Simulation summary

Cd2SbBr (space group R-3m, #166) by DFT (r2SCAN) -> N(E) within ~0.2 eV of EF 0.237 states/eV per atom, ⟨vF⟩ 7.076 10⁵ m/s
LaMn2Si2 (space group I4/mmm, #139), under biaxial strain of +3% in the (001) plane by revPBE -> N(E) within ~0.2 eV of EF 0.609 states/eV per atom, spin polarisation in the vicinity of the Fermi level -24.98 %, max. atomic spin moment ms 1.893 μB; vs experiment: unstrained LaMn2Si2 (I4/mmm): ordered moment = 2.4 μB (for Mn, roughly, the total moment in a canted structure, at 2 K, by neutron diffraction)
CePd2Ge2 (space group I4/mmm, #139), 8 GPa by revTPSS -> N(E) within ~0.2 eV of EF 1.171 states/eV per atom
KBi2 (space group Fd-3m) by DFT (r2SCAN) (remark: doubtful: the k-mesh, or the interpolation on it, may be too coarse) -> N(E) within ~0.2 eV of EF 0.629 states/eV per atom
PtSeTe (space group P3m1, #156), -2.4% [11-20] uniaxial strain by DFT-PBE -> N(E) within ~0.2 eV of EF 0.299 states/eV per atom, strain-induced change in total energy 4.519 meV/atom, σ (uniaxial, tension positive) -2.418 GPa
CdIn2SnO6 (space group P-6m2, #187) by DFT (LDA) -> N(E) within ~0.2 eV of EF 0.097 states/eV per atom
ordered ReS0.5Se1.5 (space group P3m1, #156) by DFT (LDA) -> N(E) within ~0.2 eV of EF 0.714 states/eV per atom
Hg2BiBr (space group P3m1, #156) by PBEsol+D3(BJ) -> N(E) within ~0.2 eV of EF 0.475 states/eV per atom, ⟨vF⟩ 5.667 10⁵ m/s
Mn2GaSi (space group Pmn21), no spin by DFT-PBEsol -> N(E) within ~0.2 eV of EF 1.441 states/eV per atom
AuPdSnBi (space group P3m1), on the lattice of AuCuSnBi by DFT-PBEsol -> N(E) within ~0.2 eV of EF 0.450 states/eV per atom, free-carrier plasma energy averaged over all directions 7.050 eV, in-plane Drude plasma frequency 7.559 eV, c-axis unscreened plasma energy 5.902 eV, direction-averaged ρλ 9.789 10⁻¹⁶ Ω m², resistivity–mean free path product in the basal plane 8.591 10⁻¹⁶ Ω m²
ordered Ti0.5Hf0.5N (space group P-6m2, #187) by DFT-PBE -> N(E) within ~0.2 eV of EF 0.496 states/eV per atom, ⟨vF⟩ 4.970 10⁵ m/s
SnCuO2 (space group P4mm, #99), fixed SnCdO2 cell by DFT (LDA) (remark: doubtful) -> N(E) within ~0.2 eV of EF 0.522 states/eV per atom
VNbC2 (space group P-6m2, #187), under biaxial strain of -2% in the (0001) plane by DFT (LDA) -> N(E) within ~0.2 eV of EF 0.559 states/eV per atom, ⟨vF⟩ 3.692 10⁵ m/s
GeSSe (space group P2/m) by optB88-vdW (remark: doubtful) -> N(E) within ~0.2 eV of EF 0.145 states/eV per atom
ZrCd2 (space group Fd-3m, #227) by PW91 -> N(E) within ~0.2 eV of EF 1.375 states/eV per atom
Ru3Sb4 (space group C2/m) by DFT-PBE -> N(E) within ~0.2 eV of EF 0.570 states/eV per atom